Ti2Si (#71), on the lattice of Ti2Ga
functional: rSCAN
DOS within ~0.2 eV of EF: 0.741 states/eV per atom
Fermi velocity averaged over the Fermi surface: 3.327 10⁵ m/s

Hf3W2 (#166)
functional: PET-OMAD-S (machine-learned potential)
remark: without LO-TO splitting
top zone-centre optical mode: 173 cm^-1

HfTaAl2 (#65)
functional: DFT (LDA)
V/N: 16.8 A^3/atom

AgCdPO4 (#82)
functional: evGW0@r2SCAN
calculated energy gap: 4.04 eV

CoNi2Ga3 (P4/mmm)
functional: DFT (r2SCAN)
DOS within ~0.2 eV of EF: 0.482 states/eV per atom

V2Fe (#63), on the lattice of Ti2Fe
functional: DFT (LDA)
net spin moment: 0.13 μB per atom

VTa4NbC6 (#156)
functional: rSCAN
V/N: 10.8 A^3/atom

Y2TeSe3 (#115)
functional: SevenNet-0 (machine-learned potential)
V/N: 25.0 A^3/atom

Ti4ZrRh (#123)
functional: PET-OMat-S (machine-learned potential)
remark: without LO-TO splitting
top zone-centre optical mode: 289 cm^-1

TiMoN (#31)
functional: BEEF-vdW
DOS within ~0.2 eV of EF: 0.560 states/eV per atom

K2Ca2BiAs (#99), -0.75% biaxial strain in the (001) plane
functional: DFT (r2SCAN)
E(ε) − E(0): 0.446 meV/atom
average of the two in-plane principal stresses (tension taken as positive): -0.265 GPa

LuInN2 (#141)
functional: DFT-PBEsol
remark: doubtful
relative permittivity εr (electronic contribution, averaged over directions): 9.528
directionally averaged long-wavelength refractive index: 3.087

Sn2Sc2Te5 (#164)
functional: DFT (LDA)
V/N: 29.3 A^3/atom

InSbSeTe2 (#12), +2% uniaxial strain along [010]
functional: optB88-vdW
V/N: 32.1 A^3/atom

Cu2O (#224), -1.5% uniaxial strain along [110]
functional: rigid-ion Morse (force field)
E(ε) − E(0): -0.918 meV/atom
applied uniaxial stress (σ > 0 for tension): 1.290 GPa

SrAuSi (#51)
functional: DFT-PBEsol
lowest Γ-point phonon frequency excluding acoustic modes (imaginary reported as negative): 48.85 cm^-1
λep: 0.328
electron mean free path at room temperature: 9.728 nm

Ti4BN3 (Pm-3m), on the lattice of Hf4BN3
functional: OFR2
DOS within ~0.2 eV of EF: 0.454 states/eV per atom

Cd4STe3 (P3m1)
functional: DFT (r2SCAN)
V/N: 32.7 A^3/atom

MgSr2Zn (#123)
functional: DFT (r2SCAN)
lowest Γ-point phonon frequency excluding acoustic modes (imaginary reported as negative): 78.01 cm^-1
basal-plane resistivity due to electron-phonon scattering at room temperature: 27.97 uOhm cm
c-axis resistivity due to electron-phonon scattering at room temperature: 31.05 uOhm cm
λep: 0.383
electron mean free path at room temperature: 6.222 nm

Hf2Zn3Ga (#25)
functional: DFT-PBEsol
lowest Γ-point phonon frequency excluding acoustic modes (imaginary reported as negative): 92.62 cm^-1

TiMoS4 (R3m), on the lattice of ZrMoS4
functional: rVV10
remark: without LO-TO splitting
top zone-centre optical mode: 394 cm^-1

C (#227), +3% shear strain between [110] and [001]
functional: PET-OMAD-S (machine-learned potential)
E(ε) − E(0): 8.415 meV/atom
stress in shear: 16.42 GPa

N2H8AtCl (#216)
functional: BEEF-vdW
calculated lowest direct band-gap energy E_dir: 3.506 eV

TiAl3-type Pd3In
functional: DFT (LDA)
DOS within ~0.2 eV of EF: 0.424 states/eV per atom
Fermi velocity averaged over the Fermi surface: 6.176 10⁵ m/s

MgSn3 (I4/mmm)
functional: rev-vdW-DF2
E_form: -0.06 eV per atom

Mg2HfIn (P4/mmm)
functional: hybrid DFT (HSE06)
E_form: -0.12 eV per atom

Be2SSe (I-42d)
functional: DFT-PBEsol
calculated energy gap: 2.61 eV

K3InI4 (#139)
functional: mBJ
calculated lowest direct band-gap energy E_dir: 2.760 eV

VAl (#8)
functional: hybrid DFT (HSE06)
remark: doubtful: it includes the strain energy of another functional's geometry
E_form: -0.26 eV per atom

MgHg2S3 (#71), on the lattice of MgCd2S3
functional: r2SCAN+SOC
DOS within ~0.2 eV of EF: 0.230 states/eV per atom

AuPSeS (#1)
functional: PET-OMAD-S+D3(BJ) (machine-learned potential)
G_VRH: 15.29 GPa
polycrystalline Young's modulus (Hill): 40.39 GPa
frequency of the highest optical mode at Γ in the computed cell: 513.8 cm^-1
VRH Poisson's ratio: 0.320

SnO2 (#70)
functional: BEEF-vdW
V/N: 14.3 A^3/atom
lab value: SnO2 (P42/mnm): volume 11.92 Å³/atom (diffraction)